[LDA] Nb2Se5 [P2/m, No. 10], at 2 GPa: D(E) averaged from about 0.2 eV below to about 0.2 eV above EF = 0.621 states/eV per atom
[PBEsol] GaInO3 [C2/m, No. 12]: theoretical VBM–CBM gap = 1.42 eV; vs lab value: band gap = 3.3 eV (β-Ga2O3 type, approximate)
[EAM (force field)] FePtNi6 [Fm-3m, No. 225], -4.5% uniaxial strain along [111]: energy relative to the unstrained structure = 21.76 meV atom⁻¹, uniaxial stress (tension positive) = -13.84 GPa
[GW (G₀W₀@PBE)] PtS2 (platinum disulphide) [P63mc, No. 186], on the lattice of SnS2: theoretical VBM–CBM gap = 1.80 eV; vs lab value: unstrained PtS2 (P-3m1): band gap = 0.7 eV (powder, quoted from Hulliger)